First-principles data

With DFT (r2SCAN), we obtain for LaTe₂U (P4/mmm, #123) a maximum magnetic moment on an individual atom of 2.88 μB, a volume magnetization μ0M of 0.00 T, an absolute value of the spin polarization at EF of 0.0 % and an energetic preference for ferromagnetism over the lowest-lying alternative ordering of -12.8 meV per magnetic atom.

With DFT (r2SCAN), we obtain for Ca₅ClSb₃ (P6₃/mcm, #193) a density of 3.94 g/cc and a cohesive energy (E_coh) of 3.68 eV per atom.

With DFT (r2SCAN), we obtain for Lu₃Na₄O₈Sc (C2, #5) a cell volume per atom of 12.4 Å^3/atom.

With PET-MAD, we obtain for PPd₅ (130) (Cmcm, #63) a transition-state energy for CH₄ dissociation (MLIP energies and geometries) of 0.64 eV, a ΔE_ads of undissociated CH₄ (relaxed and computed with an ML potential) of -0.26 eV and a machine-learned force field (MLFF) energy of side-by-side CH₄ dissociation products at MLFF-optimized geometries of 0.20 eV.

With DFT (r2SCAN), we obtain for an interstitial H atom in Al₉ErNi₃ (R32, #155) (remark: 4f moments left out) a binding energy for single-H insertion of -0.11 eV, a volume occupied by a single inserted H atom of 1.1 Å³ and a change in total magnetic moment of the cell on adding one H atom of 0.00 μB.

Calculations on an Al₃InP₄ region 0.66 µm thick with a doping level of 1 × 10¹⁵ cm⁻³ with band-to-band tunnelling in the simulated diode, from HSE06-matched PBE bands (remark: an upper limit) yield a log₁₀ tunnelling current density at breakdown of -20 A/cm².

With band alignment in G0W0 (on r²SCAN's bands), we obtain for BaO₆PbTe (0001) (P312, #149) a G0W0 ionization potential of 5.94 eV and a one-shot GW electron affinity at the most stable facet of 1.97 eV.

Calculations on AlGa₃O₆ (Pna2₁, #33) with hybrid DFT (HSE06) yield a calculated direct band gap of 4.74 eV and a calculated band gap in the presence of spin-orbit coupling of 4.74 eV. In the lab, Al0.5Ga1.5O3 (alloy, monoclinic beta, C2/m) shows a band gap of 5.15 eV (film, XPS energy loss onset).

With DFT (r2SCAN), we obtain for Cu₃In₃NTm₃ (P6̄, #174) a cell volume per atom of 18.8 Å^3/atom.

Calculations on the (110) surface of PaOs (Pm-3m) with DFT (PBE) yield an E_surf of 1.06 J m-2.

Calculations on beta-plumbous oxide with r²SCAN+rVV10 yield a net magnetic moment μ of 0.00 Bohr magnetons per atom.

Calculations on O₅SnTe (C222₁, #20) with DFT (r2SCAN) yield a density of 6.73 g/cc, an energy above the lowest-energy combination of other phases of 49 meV/atom and a cohesive energy (E_coh) of 4.10 eV per atom.

Calculations on Eu₂F₂Se (I4/mmm, #139) with DFT (r2SCAN) yield a density of 7.00 g/cc, an energy above the lowest-energy combination of other phases of 45 meV/atom and a cohesive energy (E_coh) of 5.07 eV per atom.

With r²SCAN+rVV10, we obtain for BaNi₂Si₂ (I4/mmm, #139) a density of 5.39 g/cc, an energy above the lowest-energy combination of other phases of 74 meV/atom, a cohesive energy (E_coh) of 4.86 eV per atom and a density of states at the Fermi energy of 0.48 per eV per atom.

With r²SCAN+rVV10, we obtain for beta-trigermanium tetranitride (213̄0) (P6₃/m, #176) an E_vac − EF of 5.31 eV.

With learned potential, on a structure that it relaxed and DFT didn't, we obtain for ThCr2Si2-type Co₂LaSi₂ (001) a MLIP adsorption energy of N (MLIP-relaxed structure, no DFT relaxation) of -1.50 eV.